Relaxed structures from a DFT study of interstitial Mn in ZnSe (F-43m)

They can include metastable forms and reference structures, such as a clean host or a free molecule. Learned potentials proposed many of the starting structures, and made any amorphous part.

A periodic cell (MnSe27Zn27, charge +3, atomic moments summing to 2 μB), relaxed in r2SCAN with forces of up to 0.11 eV/Å left:
55
Lattice="-8.4998 0 8.4998 0 8.4998 8.4998 -8.4998 8.4998 0" pbc="T T T"
Zn -0.138 0.152 0.137
Zn -2.751 2.763 0.089
Zn -5.673 5.676 0.149
Zn -2.696 0.155 2.699
Zn -0.095 2.765 2.743
Zn -5.667 2.855 2.858
Zn -8.476 5.668 2.864
Zn -2.863 5.664 2.858
Zn -5.668 8.477 2.863
Se -4.256 4.238 4.259
Se -7.076 7.065 4.261
Se -9.903 9.914 4.289
Zn -5.667 0.166 5.668
Zn -8.481 2.856 5.67
Zn -2.859 2.855 5.669
Zn -11.191 5.676 5.663
Zn -5.666 5.663 5.671
Zn -0.171 5.676 5.679
Zn -8.474 8.476 5.67
Zn -2.858 8.474 5.671
Zn -5.668 11.183 5.668
Se -7.078 4.238 7.082
Se -9.906 7.092 7.102
Se -4.255 7.065 7.084
Se -12.729 9.914 7.106
Se -7.098 9.891 7.105
Se -9.932 12.717 7.107
Zn -5.669 2.852 8.478
Zn -8.483 5.664 8.473
Zn -2.859 5.667 8.479
Zn -11.322 8.507 8.517
Zn -5.666 8.475 8.481
Zn -8.504 11.326 8.512
Se -9.919 4.277 9.919
Se -12.734 7.09 9.935
Se -7.108 7.088 9.899
Se -15.551 9.913 9.933
Se -9.916 9.911 9.92
Se -4.283 9.911 9.91
Se -12.732 12.718 9.902
Se -7.098 12.725 9.934
Se -9.915 15.54 9.921
Zn -5.659 5.675 11.167
Zn -8.513 8.508 11.322
Zn -11.327 11.326 11.33
Se -9.935 7.091 12.729
Se -12.731 9.89 12.738
Se -7.106 9.919 12.732
Se -9.905 12.723 12.737
Se -12.753 15.572 12.739
Se -15.569 12.753 12.771
Mn -14.159 14.205 14.178
Se -9.928 9.912 15.553
Se -12.748 12.717 15.589
Se -15.596 15.571 15.585

A periodic cell (MnSe27Zn27, charge +3, atomic moments summing to 3.8 μB), relaxed in r2SCAN:
55
Lattice="-8.4998 0 8.4998 0 8.4998 8.4998 -8.4998 8.4998 0" pbc="T T T"
Zn -0.135 0.14 0.134
Zn -2.759 2.769 0.102
Zn -5.689 5.69 0.158
Zn -2.733 0.136 2.734
Zn -0.104 2.767 2.756
Zn -5.676 2.868 2.862
Zn -8.494 5.683 2.866
Zn -2.868 5.676 2.869
Zn -5.682 8.495 2.869
Se -4.264 4.247 4.27
Se -7.091 7.076 4.271
Se -9.919 9.92 4.29
Zn -5.679 0.173 5.68
Zn -8.498 2.868 5.68
Zn -2.859 2.865 5.679
Zn -11.201 5.687 5.668
Zn -5.677 5.678 5.68
Zn -0.16 5.687 5.689
Zn -8.493 8.496 5.678
Zn -2.867 8.495 5.682
Zn -5.676 11.202 5.675
Se -7.091 4.249 7.093
Se -9.912 7.098 7.115
Se -4.264 7.075 7.094
Se -12.741 9.935 7.119
Se -7.108 9.9 7.113
Se -9.941 12.732 7.117
Zn -5.683 2.867 8.499
Zn -8.493 5.676 8.493
Zn -2.863 5.683 8.497
Zn -11.336 8.522 8.523
Zn -5.674 8.495 8.494
Zn -8.517 11.339 8.521
Se -9.93 4.281 9.931
Se -12.743 7.1 9.949
Se -7.113 7.099 9.914
Se -15.567 9.919 9.941
Se -9.929 9.917 9.929
Se -4.289 9.921 9.923
Se -12.741 12.73 9.915
Se -7.111 12.735 9.944
Se -9.929 15.558 9.935
Zn -5.668 5.684 11.196
Zn -8.523 8.524 11.335
Zn -11.337 11.34 11.339
Se -9.945 7.101 12.744
Se -12.742 9.898 12.745
Se -7.115 9.934 12.742
Se -15.613 12.725 12.745
Se -9.914 12.733 12.746
Se -12.737 15.611 12.737
Mn -14.183 14.197 14.179
Se -9.938 9.922 15.568
Se -12.744 12.725 15.615
Se -15.623 15.614 15.625

A periodic cell (MnSe27Zn27, charge +1, atomic moments summing to 3.8 μB), relaxed in r2SCAN with forces of up to 0.22 eV/Å left:
55
Lattice="-8.4998 0 8.4998 0 8.4998 8.4998 -8.4998 8.4998 0" pbc="T T T"
Zn -0.001 -0.001 0.001
Zn -5.68 5.679 0.004
Zn -2.795 0.049 2.807
Zn -5.666 2.846 2.839
Zn -2.833 5.661 2.839
Zn -5.681 8.492 2.823
Zn -8.501 11.312 2.823
Se -4.249 4.245 4.252
Se -7.085 7.064 4.25
Se -9.908 9.923 4.263
Zn -8.501 8.494 5.632
Zn -5.698 0.048 5.703
Zn -2.836 2.845 5.663
Zn -5.667 5.661 5.663
Zn -11.268 5.828 5.75
Zn -2.823 8.495 5.677
Zn -8.507 14.179 5.694
Zn -5.791 11.216 5.78
Se -7.086 4.236 7.073
Se -9.86 7.111 7.144
Se -4.249 7.068 7.078
Se -7.123 9.838 7.149
Se -12.74 9.921 7.087
Se -9.913 12.734 7.084
Zn -11.32 2.828 8.498
Zn -5.686 2.811 8.484
Zn -8.487 5.619 8.514
Zn -2.806 5.681 8.482
Zn -11.374 8.495 8.499
Zn -5.621 8.48 8.521
Zn -8.498 11.364 8.503
Se -9.917 4.237 9.926
Se -12.748 7.066 9.924
Se -7.098 7.085 9.904
Se -9.857 9.84 9.875
Se -15.583 9.903 9.914
Se -4.25 9.929 9.916
Se -12.724 12.718 9.885
Se -7.084 12.746 9.924
Se -9.92 15.584 9.916
Zn -11.239 11.22 11.192
Zn -5.698 5.774 11.29
Zn -8.513 14.178 11.322
Zn -8.484 8.482 11.377
Se -12.751 9.935 12.749
Se -9.975 12.741 12.745
Mn -12.784 12.795 12.716
Se -9.916 7.067 12.756
Se -7.093 9.93 12.752
Se -15.597 12.715 12.784
Se -12.724 15.669 12.777
Zn -8.522 11.327 14.175
Se -12.754 12.739 15.547
Se -9.919 9.904 15.588
Se -15.581 15.583 15.586

A periodic cell (MnSe27Zn27, charge -1, atomic moments summing to 2.3 μB), relaxed in r2SCAN:
55
Lattice="-8.4998 0 8.4998 0 8.4998 8.4998 -8.4998 8.4998 0" pbc="T T T"
Zn -2.793 2.788 0.029
Zn -5.705 5.708 0.093
Zn -2.778 0.023 2.786
Zn -5.659 2.829 2.831
Zn -0.026 2.784 2.796
Zn -8.479 5.66 2.831
Zn -5.652 8.496 2.842
Se -4.246 4.242 4.249
Se -7.078 7.079 4.248
Se -9.91 9.9 4.259
Zn -5.641 11.264 5.643
Zn -5.677 0.075 5.678
Zn -8.49 2.845 5.653
Zn -2.83 2.831 5.662
Zn -5.665 5.67 5.665
Zn -0.086 5.704 5.702
Zn -8.499 8.488 5.677
Zn -2.842 8.496 5.654
Se -7.079 4.245 7.083
Se -9.918 7.048 7.054
Se -4.246 7.077 7.083
Se -12.734 9.923 7.099
Se -7.072 9.895 7.077
Se -9.927 12.728 7.1
Zn -8.498 0.02 8.497
Zn -5.652 2.842 8.491
Zn -8.499 5.677 8.501
Zn -2.829 5.661 8.484
Zn -11.319 8.478 8.475
Zn -5.671 8.489 8.505
Zn -8.489 11.323 8.49
Se -9.909 4.24 9.917
Se -7.051 7.046 9.92
Se -12.734 7.103 9.939
Se -15.563 9.907 9.913
Se -9.895 9.88 9.898
Se -4.248 9.9 9.916
Se -12.704 12.718 9.866
Se -7.097 12.727 9.933
Se -9.896 15.566 9.902
Zn -11.326 5.667 11.329
Zn -8.474 8.478 11.318
Zn -11.318 11.324 11.318
Zn -14.102 14.104 11.307
Se -9.933 7.104 12.739
Se -12.715 9.87 12.717
Se -7.098 9.923 12.738
Se -9.862 12.718 12.703
Se -15.807 12.796 12.737
Se -12.754 15.752 12.744
Mn -13.717 13.625 13.736
Zn -11.301 14.108 14.102
Se -9.911 9.91 15.565
Se -15.58 15.589 15.584
Se -12.74 12.801 15.821

A periodic cell (MnSe27Zn27, atomic moments summing to 4.4 μB), relaxed in r2SCAN with forces of up to 0.15 eV/Å left:
55
Lattice="-8.4998 0 8.4998 0 8.4998 8.4998 -8.4998 8.4998 0" pbc="T T T"
Zn -5.677 5.68 0.009
Zn -2.805 0.038 2.815
Zn -5.663 2.844 2.838
Zn -0.019 2.811 2.826
Zn -8.492 5.681 2.826
Zn -2.834 5.668 2.833
Zn -5.673 8.503 2.829
Se -4.249 4.25 4.253
Se -7.079 7.078 4.254
Se -9.915 9.913 4.266
Zn -8.505 8.492 5.641
Zn -5.687 0.037 5.694
Zn -2.839 2.841 5.664
Zn -5.669 5.668 5.668
Zn -0.032 5.689 5.697
Zn -11.267 5.793 5.733
Zn -5.82 11.243 5.777
Se -7.084 4.239 7.081
Se -9.867 7.094 7.137
Se -4.249 7.08 7.076
Se -12.738 9.914 7.087
Se -9.918 12.735 7.085
Se -7.123 9.838 7.153
Zn -8.501 0.006 8.499
Zn -5.674 2.815 8.486
Zn -8.481 5.626 8.521
Zn -2.806 5.688 8.474
Zn -11.364 8.492 8.496
Zn -5.624 8.477 8.53
Zn -8.496 11.37 8.504
Se -9.922 4.239 9.917
Se -12.748 7.077 9.922
Se -7.079 7.068 9.922
Se -9.847 9.836 9.874
Se -15.586 9.913 9.915
Se -4.249 9.925 9.917
Se -12.703 12.718 9.854
Se -7.079 12.746 9.923
Se -9.913 15.586 9.916
Zn -11.217 11.239 11.184
Zn -5.696 5.728 11.319
Zn -8.472 8.476 11.376
Se -12.755 9.943 12.745
Mn -12.797 12.732 12.703
Se -9.935 12.745 12.733
Se -9.927 7.081 12.752
Se -7.084 9.925 12.751
Se -15.659 12.717 12.797
Se -12.718 15.661 12.781
Zn -11.333 8.512 14.169
Zn -8.51 11.334 14.167
Se -9.916 9.915 15.584
Se -12.768 12.746 15.565
Se -15.585 15.586 15.587
Zn -11.334 11.334 16.99

A periodic cell (MnSe27Zn27, charge +2, atomic moments summing to 4.5 μB), relaxed in r2SCAN:
55
Lattice="-8.4998 0 8.4998 0 8.4998 8.4998 -8.4998 8.4998 0" pbc="T T T"
Zn -0.108 0.111 0.107
Zn -2.742 2.744 0.095
Zn -5.673 5.674 0.15
Zn -2.728 0.113 2.728
Zn -0.097 2.742 2.74
Zn -5.666 2.855 2.853
Zn -8.483 5.672 2.855
Zn -2.855 5.664 2.856
Zn -5.671 8.48 2.858
Se -4.253 4.245 4.257
Se -7.078 7.069 4.26
Se -9.912 9.91 4.283
Zn -5.668 0.155 5.669
Zn -8.486 2.855 5.671
Zn -2.851 2.854 5.667
Zn -11.189 5.673 5.664
Zn -5.668 5.664 5.669
Zn -0.149 5.673 5.673
Zn -8.48 8.48 5.667
Zn -2.857 8.48 5.671
Zn -5.669 11.194 5.668
Se -7.081 4.245 7.084
Se -9.902 7.096 7.107
Se -4.255 7.07 7.082
Se -12.73 9.928 7.108
Se -7.099 9.895 7.102
Se -9.931 12.727 7.105
Zn -5.671 2.854 8.486
Zn -8.483 5.664 8.482
Zn -2.853 5.672 8.484
Zn -11.325 8.511 8.513
Zn -5.665 8.48 8.481
Zn -8.507 11.327 8.509
Se -9.918 4.272 9.92
Se -12.73 7.095 9.938
Se -7.105 7.096 9.903
Se -15.555 9.908 9.925
Se -9.918 9.916 9.919
Se -4.28 9.911 9.915
Se -12.733 12.727 9.905
Se -7.101 12.727 9.936
Se -9.916 15.552 9.92
Zn -5.665 5.673 11.188
Zn -8.513 8.513 11.323
Zn -11.329 11.327 11.329
Se -9.934 7.097 12.732
Se -12.734 9.894 12.738
Se -7.106 9.928 12.732
Se -15.61 12.718 12.728
Se -9.903 12.727 12.735
Se -12.726 15.603 12.728
Mn -14.167 14.169 14.169
Se -9.922 9.91 15.557
Se -12.725 12.718 15.614
Se -15.608 15.602 15.611

A periodic cell (MnSe27Zn27, charge +1, atomic moments summing to 3.7 μB), relaxed in r2SCAN:
55
Lattice="-8.4998 0 8.4998 0 8.4998 8.4998 -8.4998 8.4998 0" pbc="T T T"
Zn -0.035 2.824 2.807
Zn -8.503 5.714 2.845
Se -4.301 4.325 4.188
Se -7.099 7.137 4.245
Se -9.946 9.909 4.235
Zn -2.896 2.887 5.506
Zn -5.702 5.714 5.645
Zn -11.356 5.673 5.702
Zn -8.529 8.527 5.672
Zn -2.844 8.503 5.677
Zn -5.67 11.324 5.679
Se -12.989 10.058 6.858
Se -7.16 4.324 7.045
Se -9.94 7.096 7.077
Se -4.271 7.082 7.08
Se -7.09 9.907 7.092
Se -9.948 12.693 7.099
Zn -5.84 2.896 8.447
Zn -14.15 5.672 8.494
Zn -8.564 5.683 8.499
Zn -2.855 5.714 8.497
Zn -11.351 8.428 8.504
Zn -5.674 8.504 8.507
Zn -0.033 8.503 8.486
Mn -11.357 10.853 8.493
Zn -2.854 11.329 8.499
Zn -8.364 11.387 8.543
Se -9.94 4.241 9.907
Se -7.085 7.044 9.902
Se -12.775 7.091 9.912
Se -15.609 9.911 9.896
Se -4.27 9.911 9.919
Se -12.754 12.697 9.901
Se -9.932 15.578 9.914
Se -7.047 12.813 9.954
Se -9.726 10.051 10.126
Zn -11.348 5.682 11.285
Zn -14.174 8.533 11.319
Zn -2.859 8.501 11.315
Zn -5.679 11.33 11.331
Zn -5.723 5.663 11.367
Zn -8.435 8.381 11.416
Zn -11.308 11.386 11.485
Se -7.103 9.912 12.748
Se -15.603 12.701 12.746
Se -12.751 15.542 12.728
Se -9.949 7.046 12.763
Se -12.755 9.909 12.761
Se -9.9 12.815 12.798
Zn -8.49 5.66 14.125
Zn -5.771 8.371 14.076
Zn -8.524 11.332 14.167
Se -9.934 9.914 15.578
Se -12.764 12.736 15.586
Se -15.621 15.54 15.594

A periodic cell (MnSe27Zn27, charge +1, atomic moments summing to 3.7 μB), relaxed in r2SCAN with forces of up to 0.17 eV/Å left:
55
Lattice="-8.4998 0 8.4998 0 8.4998 8.4998 -8.4998 8.4998 0" pbc="T T T"
Zn -11.307 8.48 2.826
Zn -8.467 11.303 2.84
Zn -2.842 5.584 2.89
Zn -5.663 8.505 2.874
Se -4.266 4.227 4.235
Se -7.069 7.051 4.239
Se -9.889 9.881 4.249
Zn -2.764 2.88 5.589
Zn -8.434 8.505 5.649
Zn -5.64 5.682 5.657
Zn -2.808 8.48 5.674
Zn -8.465 14.134 5.667
Se -12.974 10.114 6.836
Se -7.076 4.231 7.028
Se -9.855 7.02 7.024
Se -4.217 7.052 7.082
Se -7.041 9.883 7.087
Se -9.894 12.724 7.077
Zn -11.685 8.8 8.16
Zn -5.727 2.894 8.538
Zn -8.419 5.588 8.458
Zn -5.626 8.477 8.497
Zn -8.441 11.329 8.461
Zn -2.808 11.299 8.499
Zn -11.309 14.148 8.497
Zn -5.663 14.108 8.467
Zn -8.484 16.98 8.5
Mn -10.314 7.48 9.484
Se -9.889 4.231 9.915
Se -7.074 7.056 9.912
Se -15.557 9.884 9.913
Se -9.866 9.942 9.935
Se -4.221 9.884 9.916
Se -12.73 12.726 9.913
Se -7.074 12.729 9.906
Se -9.901 15.558 9.909
Se -12.785 7.015 9.955
Zn -5.646 11.322 11.285
Zn -14.145 14.137 11.337
Zn -8.489 14.158 11.315
Zn -8.433 8.514 11.379
Zn -11.343 11.329 11.361
Se -9.892 7.049 12.738
Se -7.079 9.938 12.724
Se -15.558 12.716 12.748
Se -9.903 12.736 12.727
Se -12.725 15.553 12.74
Se -12.722 9.886 12.762
Zn -5.736 8.427 14.067
Zn -11.34 14.11 14.147
Zn -14.144 11.314 14.165
Zn -8.525 11.32 14.15
Se -9.889 9.884 15.584
Se -12.72 12.706 15.587
Se -15.562 15.558 15.582

A periodic cell (MnSe27Zn27, atomic moments summing to 3 μB), relaxed in r2SCAN:
55
Lattice="-8.4998 0 8.4998 0 8.4998 8.4998 -8.4998 8.4998 0" pbc="T T T"
Zn -2.841 5.636 2.818
Zn -11.323 8.502 2.846
Zn -5.651 8.473 2.848
Zn -8.503 11.31 2.837
Zn -5.654 2.82 2.863
Zn -8.472 5.663 2.864
Se -4.227 4.251 4.242
Se -7.052 7.053 4.288
Se -9.878 9.881 4.256
Zn -11.27 11.325 5.618
Zn -8.445 2.823 5.708
Zn -5.653 5.62 5.7
Zn -8.491 8.47 5.686
Zn -5.677 11.314 5.671
Se -13.038 10.058 6.735
Se -9.884 6.993 7.061
Se -4.255 7.096 7.081
Se -7.098 9.91 7.096
Se -9.931 12.775 7.109
Se -7.048 4.217 7.153
Zn -11.405 8.279 8.42
Mn -11.511 10.635 8.398
Zn -8.496 5.617 8.5
Zn -2.816 5.769 8.516
Zn -16.984 8.504 8.513
Zn -5.67 8.512 8.505
Zn -2.825 11.308 8.507
Zn -8.466 11.366 8.51
Zn -5.67 14.115 8.504
Zn -14.135 11.267 8.608
Se -9.913 4.217 9.924
Se -12.787 7.002 9.936
Se -7.089 7.061 9.899
Se -4.247 9.896 9.934
Se -7.06 12.739 9.946
Se -12.693 12.799 9.934
Se -15.585 9.879 9.966
Se -9.824 10.031 10.045
Se -9.874 15.591 9.956
Zn -5.692 5.674 11.338
Zn -8.495 8.426 11.344
Zn -11.323 11.383 11.422
Se -9.943 7.061 12.745
Se -7.117 9.875 12.719
Se -12.722 15.525 12.735
Se -12.751 9.911 12.754
Se -15.588 12.731 12.751
Se -9.865 12.746 12.805
Zn -8.506 5.672 14.143
Zn -5.769 8.332 14.054
Zn -11.331 8.513 14.168
Zn -11.327 14.116 14.176
Se -9.897 9.894 15.589
Se -12.75 12.707 15.589
Se -15.601 15.531 15.602

A periodic cell (MnSe27Zn27, atomic moments summing to 3 μB), relaxed in r2SCAN with forces of up to 0.16 eV/Å left:
55
Lattice="-8.4998 0 8.4998 0 8.4998 8.4998 -8.4998 8.4998 0" pbc="T T T"
Zn -8.482 5.707 2.843
Zn -2.785 5.648 2.876
Se -4.29 4.212 4.197
Se -7.064 7.09 4.247
Se -9.92 9.861 4.208
Zn -2.983 2.666 5.531
Zn -5.674 5.641 5.646
Zn -8.507 8.46 5.648
Zn -5.663 11.315 5.66
Zn -8.425 14.005 5.686
Se -10.313 12.76 6.944
Se -4.3 7.107 7.04
Se -7.085 9.858 7.026
Se -7.086 4.221 7.067
Se -9.923 7.05 7.061
Se -12.79 9.835 7.078
Mn -8.449 13.602 8.165
Zn -8.591 11.22 8.366
Zn -8.491 0.073 8.505
Zn -5.676 2.809 8.479
Zn -8.506 5.647 8.483
Zn -3.004 5.673 8.497
Zn -14.019 5.751 8.528
Zn -11.302 8.496 8.489
Zn -5.71 8.484 8.469
Se -9.926 15.545 9.85
Se -9.918 4.226 9.908
Se -7.097 7.057 9.899
Se -15.564 9.91 9.939
Se -9.902 9.88 9.914
Se -4.256 9.879 9.865
Se -12.785 12.702 9.931
Se -12.654 7.114 9.973
Se -6.934 12.887 9.992
Zn -8.503 2.824 11.317
Zn -5.687 5.644 11.302
Zn -8.522 8.446 11.331
Zn -14.134 8.508 11.344
Zn -2.849 8.481 11.289
Zn -11.322 11.316 11.31
Zn -5.658 11.254 11.307
Se -7.098 9.881 12.722
Se -15.543 12.691 12.696
Se -9.9 12.74 12.71
Se -12.75 15.549 12.708
Se -9.842 7.01 12.802
Se -12.711 9.9 12.763
Zn -11.295 8.458 14.145
Zn -5.665 8.472 14.101
Zn -8.5 11.329 14.137
Zn -11.329 14.147 14.13
Se -9.917 9.915 15.562
Se -12.745 12.748 15.564
Se -15.542 15.637 15.658
Zn -11.337 11.337 16.975

A periodic cell (MnSe27Zn27, atomic moments summing to 3 μB), relaxed in r2SCAN with forces of up to 0.11 eV/Å left:
55
Lattice="-8.4998 0 8.4998 0 8.4998 8.4998 -8.4998 8.4998 0" pbc="T T T"
Zn -2.849 0.041 2.838
Zn -0.02 2.84 2.831
Zn -5.683 2.853 2.842
Zn -2.86 5.647 2.827
Zn -8.511 5.683 2.836
Zn -5.678 8.503 2.825
Se -4.257 4.262 4.249
Se -7.096 7.089 4.254
Se -9.914 9.924 4.252
Zn -2.81 2.85 5.645
Zn -8.507 2.852 5.664
Zn -5.686 5.672 5.663
Zn -8.527 8.502 5.67
Zn -5.693 11.339 5.659
Se -12.997 10.051 6.855
Se -9.911 7.02 7.05
Se -7.103 4.263 7.089
Se -4.289 7.131 7.059
Se -7.113 9.93 7.066
Se -9.955 12.814 7.108
Zn -8.507 0.042 8.501
Zn -5.709 2.855 8.538
Zn -8.523 5.648 8.489
Zn -2.849 5.808 8.498
Zn -11.372 8.301 8.479
Zn -5.697 8.542 8.492
Mn -11.376 10.655 8.473
Zn -2.853 11.34 8.497
Zn -8.483 11.376 8.472
Zn -5.683 14.143 8.499
Se -9.933 4.243 9.915
Se -12.8 7.019 9.94
Se -7.1 7.075 9.889
Se -15.596 9.925 9.937
Se -4.274 9.926 9.92
Se -12.741 12.814 9.892
Se -7.088 12.768 9.923
Se -9.908 15.631 9.939
Se -9.743 10.063 10.105
Zn -5.701 5.699 11.335
Zn -8.466 8.416 11.383
Zn -11.378 11.375 11.364
Se -9.958 7.076 12.75
Se -12.782 9.931 12.739
Se -7.107 9.909 12.74
Se -15.605 12.762 12.746
Se -12.746 15.567 12.736
Se -9.925 12.767 12.758
Zn -5.763 8.392 14.085
Zn -8.514 5.701 14.151
Zn -11.355 8.543 14.154
Zn -11.348 14.143 14.162
Se -9.928 9.927 15.577
Se -12.772 12.738 15.576
Se -15.611 15.568 15.604

A periodic cell (MnSe27Zn27, atomic moments summing to 3 μB), relaxed in r2SCAN:
55
Lattice="-8.4998 0 8.4998 0 8.4998 8.4998 -8.4998 8.4998 0" pbc="T T T"
Zn -2.82 2.822 0.029
Zn -8.48 8.483 0.017
Mn -5.683 4.962 2.808
Zn -8.501 5.667 2.892
Se -7.035 7.133 4.243
Se -9.896 9.89 4.239
Se -4.044 4.377 4.444
Zn -8.473 2.818 5.68
Zn -11.312 5.65 5.684
Zn -5.675 5.689 5.709
Zn -8.495 8.513 5.685
Zn -2.807 8.501 5.694
Zn -11.262 11.235 5.726
Zn -8.473 14.166 5.697
Se -7.075 4.246 7.09
Se -9.898 7.075 7.096
Se -4.224 7.082 7.109
Se -12.747 9.89 7.097
Se -7.042 9.882 7.087
Se -9.903 12.723 7.089
Zn -8.564 11.202 8.435
Zn -5.645 2.857 8.5
Zn -14.101 5.664 8.503
Zn -8.482 5.657 8.51
Zn -11.307 8.512 8.502
Zn -5.644 8.459 8.515
Zn -11.302 14.166 8.511
Se -7.305 12.868 9.696
Se -9.904 4.251 9.921
Se -7.064 7.052 9.932
Se -4.203 9.834 9.902
Se -15.583 9.949 9.906
Se -12.719 12.74 9.926
Se -9.898 15.574 9.941
Se -12.744 7.13 9.966
Se -9.907 9.88 9.957
Zn -8.489 2.858 11.341
Zn -11.268 5.7 11.335
Zn -14.142 8.627 11.347
Zn -5.671 11.108 11.329
Zn -14.142 14.154 11.349
Zn -11.317 16.957 11.34
Zn -8.475 8.462 11.353
Zn -11.302 11.354 11.353
Se -9.876 7.089 12.783
Se -7.093 9.834 12.798
Se -12.703 9.945 12.793
Se -15.566 12.742 12.771
Se -9.89 12.738 12.788
Se -12.724 15.555 12.77
Zn -14.143 11.355 14.193
Zn -14.151 16.959 14.181
Se -9.889 9.905 15.612
Se -12.708 12.738 15.607
Se -15.547 15.574 15.604

A periodic cell (MnSe27Zn27, atomic moments summing to 3 μB), relaxed in r2SCAN with forces of up to 0.12 eV/Å left:
55
Lattice="-8.4998 0 8.4998 0 8.4998 8.4998 -8.4998 8.4998 0" pbc="T T T"
Mn -2.475 2.306 2.777
Zn -5.679 2.93 2.796
Zn -8.492 5.691 2.821
Zn -8.505 11.237 2.761
Zn -11.253 8.435 2.882
Se -4.202 4.278 4.248
Se -7.054 7.088 4.239
Se -9.774 10.017 4.649
Zn -5.66 0.043 5.634
Zn -8.475 2.871 5.638
Zn -11.331 5.716 5.623
Zn -5.643 5.708 5.67
Zn -8.387 8.395 5.79
Zn -11.352 11.411 5.819
Se -7.053 4.267 7.07
Se -9.919 7.058 7.112
Se -4.212 7.101 7.081
Se -12.774 9.927 7.099
Se -7.04 9.934 7.113
Se -9.889 12.831 7.128
Zn -8.506 0.044 8.481
Zn -5.646 2.862 8.502
Zn -14.189 5.742 8.454
Zn -8.449 5.689 8.488
Zn -11.324 8.539 8.491
Zn -5.662 8.472 8.481
Zn -8.487 11.368 8.491
Zn -11.314 14.208 8.53
Se -4.33 10.096 9.758
Se -10.002 4.353 9.87
Se -12.777 7.136 9.886
Se -7.067 7.095 9.93
Se -15.536 9.914 9.864
Se -9.909 9.948 9.903
Se -12.738 12.774 9.913
Se -7.084 12.815 9.885
Se -9.874 15.587 9.902
Zn -11.35 5.794 11.312
Zn -14.157 8.547 11.323
Zn -8.486 8.552 11.317
Zn -11.325 11.369 11.326
Zn -14.167 14.159 11.341
Se -9.903 7.138 12.739
Se -12.747 9.949 12.743
Se -7.052 9.966 12.713
Se -15.636 12.745 12.675
Se -9.902 12.777 12.739
Se -12.763 15.598 12.723
Zn -8.498 5.683 14.123
Zn -14.215 11.371 14.113
Zn -11.324 8.554 14.158
Se -12.813 12.837 15.483
Se -15.604 15.629 15.528
Se -9.907 9.972 15.561
Zn -11.368 11.466 16.84

A periodic cell (MnSe27Zn27, atomic moments summing to 3 μB), relaxed in r2SCAN:
55
Lattice="-8.4998 0 8.4998 0 8.4998 8.4998 -8.4998 8.4998 0" pbc="T T T"
Zn -5.739 5.653 0.091
Zn -2.692 0.164 2.688
Zn -5.673 2.834 2.847
Zn -8.49 5.677 2.837
Zn -2.851 5.668 2.854
Zn -5.671 8.506 2.854
Se -4.26 4.237 4.266
Se -7.093 7.082 4.261
Se -9.877 9.951 4.261
Zn -5.69 0.155 5.694
Zn -2.843 2.831 5.674
Zn -8.5 2.866 5.667
Zn -5.674 5.673 5.673
Zn -8.555 8.453 5.68
Zn -2.848 8.507 5.671
Zn -8.577 14.149 5.734
Zn -5.77 11.174 5.768
Se -7.089 4.258 7.091
Se -9.964 7.019 7.072
Se -4.255 7.081 7.091
Se -12.741 9.944 7.138
Se -9.945 12.712 7.132
Se -7.167 9.797 7.17
Zn -8.492 0.046 8.493
Zn -11.307 2.852 8.497
Zn -5.665 2.87 8.503
Zn -8.499 5.692 8.501
Zn -2.833 5.677 8.487
Zn -11.348 8.461 8.495
Zn -5.677 8.453 8.55
Zn -8.549 11.287 8.546
Se -9.923 4.267 9.922
Se -12.772 7.066 9.937
Se -15.565 9.926 9.921
Se -4.264 9.953 9.879
Se -12.702 12.729 9.877
Se -7.134 12.709 9.949
Se -9.885 15.583 9.888
Se -7.067 7.024 9.965
Se -9.95 9.85 9.953
Zn -8.5 2.846 11.299
Zn -8.495 8.462 11.347
Zn -11.345 11.332 11.344
Zn -14.012 14.176 11.305
Se -7.131 9.94 12.743
Se -9.873 12.725 12.707
Se -12.689 15.98 12.711
Se -9.931 7.065 12.778
Se -12.774 9.92 12.778
Se -15.681 12.66 12.903
Mn -13.735 14.072 13.729
Zn -11.309 14.161 14.019
Se -9.918 9.93 15.571
Se -15.567 15.588 15.572
Se -12.917 12.666 15.688

A periodic cell (MnSe27Zn27, atomic moments summing to 2.9 μB), relaxed in r2SCAN:
55
Lattice="-8.4998 0 8.4998 0 8.4998 8.4998 -8.4998 8.4998 0" pbc="T T T"
Zn -2.765 2.777 0.024
Zn -5.693 5.699 0.101
Zn -2.755 0.027 2.762
Zn -5.654 2.832 2.832
Zn -0.017 2.777 2.769
Zn -8.5 5.652 2.85
Zn -2.828 5.659 2.83
Zn -5.663 8.471 2.835
Se -4.245 4.242 4.249
Se -9.903 9.907 4.25
Se -7.084 7.068 4.253
Zn -5.633 11.207 5.636
Zn -5.67 0.048 5.669
Zn -8.492 2.841 5.66
Zn -2.83 2.833 5.656
Zn -11.268 5.684 5.682
Zn -5.665 5.665 5.667
Zn -0.094 5.698 5.69
Zn -8.487 8.501 5.665
Zn -2.834 8.472 5.666
Se -7.08 4.243 7.084
Se -9.899 7.098 7.088
Se -4.25 7.068 7.089
Se -12.742 9.922 7.089
Se -7.076 9.906 7.08
Se -9.938 12.733 7.102
Zn -5.66 2.841 8.494
Zn -8.499 5.669 8.498
Zn -2.848 5.655 8.504
Zn -11.33 8.51 8.5
Zn -5.66 8.505 8.493
Zn -8.491 11.339 8.492
Se -9.904 4.24 9.913
Se -12.729 7.095 9.936
Se -7.09 7.101 9.898
Se -15.559 9.886 9.903
Se -9.909 9.919 9.909
Se -4.24 9.906 9.912
Se -12.75 12.738 9.919
Se -7.099 12.73 9.943
Se -9.887 15.553 9.894
Zn -5.688 5.687 11.271
Zn -8.501 8.512 11.329
Zn -11.336 11.328 11.337
Se -9.931 7.096 12.732
Se -12.711 9.834 12.713
Se -7.087 9.923 12.744
Se -9.911 12.735 12.748
Se -15.779 12.809 12.704
Se -12.731 15.707 12.716
Mn -13.682 13.548 13.711
Se -9.899 9.888 15.563
Se -15.562 15.556 15.566
Se -12.705 12.808 15.801
Zn -16.983 16.993 16.982
